Computed values

Formula; Symmetry; Case; Theory; Remark; Result; measured
stannite copper manganese tin sulfide; -; +1% isotropic strain within the (110) plane; GGA-PBEsol; -; theoretical energy gap 0.0 eV; unstrained Cu2MnSnS4 (stannite, I-42m): band gap = 1.59 eV (direct)
hydrogen (H); Pa3̄, no. 205; -; PET-OMAD-S+D3(BJ) (machine-learned potential); -; lowest zone-center optical phonon frequency (negative if imaginary) 165.3 1/cm; -
CaPSY; R3m, no. 160; -; revPBE0; -; theoretical lowest direct band-gap energy E_dir 2.712 eV; -
HfZr₂; I4/mmm, no. 139; -; optB86b-vdW; -; ΔE_f 0.0 eV per atom; -
rocksalt calcium monotelluride; Fm3̄m, no. 225; biaxially strained by +4.5% in the (110) plane, cell otherwise fixed; HSE; -; theoretical energy gap 2.4 eV; unstrained CaTe (Fm-3m): optical gap = 4.1 eV
AlNbZn₂; P4/mmm, no. 123; -; HISS+SOC; -; atomic volume 15 Å³ per atom; -
Al₃As₄In; I4/mmm, no. 139; -; GGA-PBEsol; -; "electronic density of states near the Fermi level (within about 0.2 eV) 0.485 states/eV per atom; isotropic shear modulus μ (Hill approximation) 26.76 GPa; Young's modulus (Voigt–Reuss–Hill average) 72.57 GPa; C11 163.4 GPa; C12 44.23 GPa; C13 43.15 GPa"; -
W2O2ClF5; C2/m; -; HSE; doubtful: it includes the strain energy of another functional's geometry; ΔE_f -2.2 eV per atom; -
SrH2CdO2Cl2; P3m1; -; HSE; -; atomic volume 17 Å³ per atom; -
Mg₃SeTe₂; I4̄m2, no. 119; -; DFT-LDA; -; "C13 38.11 GPa; C33 51.25 GPa; C44 18.47 GPa; VRH Poisson's ratio 0.360; longitudinal sound speed in the polycrystalline material 4.070 km/s; transverse wave speed c_T in a polycrystalline solid 1.902 km/s"; -
CaHf₂N₄Sr; P4mm, no. 99; -; LC-ωPBE; -; theoretical lowest direct band-gap energy E_dir 7.737 eV; -
Cr₃In₂Mn; P4mm, no. 99; -; r²SCAN; doubtful; atomic volume 17 Å³ per atom; -
AlGaN₄Sc₂; C2/m, no. 12; -; GGA-PBEsol; without LO-TO splitting; highest-frequency Γ mode without LO–TO splitting 661 1/cm; -
AlY₂Zn; Amm2, no. 38; -; r²SCAN; -; "theoretical density 4.639 g cm⁻³; ⟨d_NN⟩ 2.878 Å; a-axis length 4.390 Å; lattice constant b 3.851 Å; lattice parameter c 11.44 Å; d_min(Zn–any atom) 2.691 Å"; -
Mo₂NbV; Imm2, no. 44; -; HSE12s; -; "electronic density of states near the Fermi level (within about 0.2 eV) 0.563 states/eV per atom; ⟨v_F⟩ 5.970 10⁵ m/s"; -
SSe₅Zr₃; P3m1, no. 156; under 2 GPa pressure; r2SCAN+D3(BJ); -; "a-axis length 3.731 Å; lattice parameter c 17.74 Å; theoretical density 5.439 g cm⁻³; ⟨d_NN⟩ 2.647 Å; shortest Zr–X distance (X in the first shell) 2.556 Å; largest Zr–ligand distance in the first coordination shell 2.686 Å"; -
Ba₃Hf₂O₉Zr; Cmmm, no. 65; -; SevenNet-l3i5 (machine-learned potential); -; K_0 155 GPa; -
WAs2; P63/mmc; -; HSE12s; -; K_0 132 GPa; -
Ag₂ScZn₃; P6/mmm, no. 191; -; GGA-PBEsol; -; "theoretical density 7.613 g cm⁻³; ⟨d_NN⟩ 2.653 Å; a-axis length 5.107 Å; lattice parameter c 4.411 Å; mean distance d_avg of the 12 nearest atoms from the Ag site 2.801 Å"; -
Pt₂S₃Se₅Ti₂; Pm, no. 6; uniaxial [001] strain of +2.25%; PBEsol+DMFT; -; "largest long-lived d-shell local moment in the paramagnetic state 0.057 μB; largest unscreened (instantaneous) d-shell local moment 1.455 μB"; -
CaCuF₆; R3̄, no. 148; +0.8% isotropic strain within the (0001) plane; SevenNet-l3i5 (machine-learned potential); -; "E_strain 0.096 meV per atom; average of the two in-plane principal stresses (tension taken as positive) 0.141 GPa"; -
CdMg₄Se₄Te; Imm2, no. 44; -; HSE; -; "theoretical lowest direct band-gap energy E_dir 2.385 eV; harmonic mean of the directional hole effective masses 0.595 mₑ"; -
AgAl₃PtRu; Amm2, no. 38; in the RuPtCuAl₃ lattice; GGA-PBEsol; -; intrinsic resistivity at 300 K 31 μΩ·cm; -
ScZrCu2Ga2; P-6m2; -; GGA-PBEsol; -; "ρ_0λ within the basal plane 18.91 10⁻¹⁶ Ω m²; ρλ product along [001] 8.804 10⁻¹⁶ Ω m²; VRH Poisson's ratio 0.266; longitudinal sound speed in the polycrystalline material 5.354 km/s; transverse wave speed c_T in a polycrystalline solid 3.022 km/s; Debye temperature Θ_D from the average sound velocity 396.3 K"; -
Ga₂Ru; Fddd, no. 70; under 3 GPa pressure; revPBE0; -; theoretical energy gap 1.3 eV; Ga2Ru (Fddd) at ambient pressure: optical gap = 0.85 eV (298 K)
Pt2IrSi3; P4/mmm; -; GGA-PBEsol; -; ΔE_f -0.3 eV per atom; -
Cs2NaInBr3Cl3; Fmm2; -; r2SCAN+D3(BJ); -; theoretical energy gap 2.9 eV; -
AgI₅Zn₂; P1, no. 1; under 1.5 GPa pressure; GGA-PBEsol; -; theoretical energy gap 2.1 eV; -
AsSiTa; P4/nmm, no. 129; -; rev-vdW-DF2; -; electronic density of states near the Fermi level (within about 0.2 eV) 0.256 states/eV per atom; -
Ge₂O₆Zr; Cm, no. 8; -; MACE-MPA-0 (machine-learned potential); "doubtful; without LO-TO splitting"; highest-frequency Γ mode without LO–TO splitting 766 1/cm; -
CdMg₄O₆Zn; C2/m, no. 12; -; r²SCAN; -; low-frequency dielectric constant 15; -
CoIn₂Pd; Fm3̄m, no. 225; -; GGA-PBEsol; -; atomic volume 16 Å³ per atom; -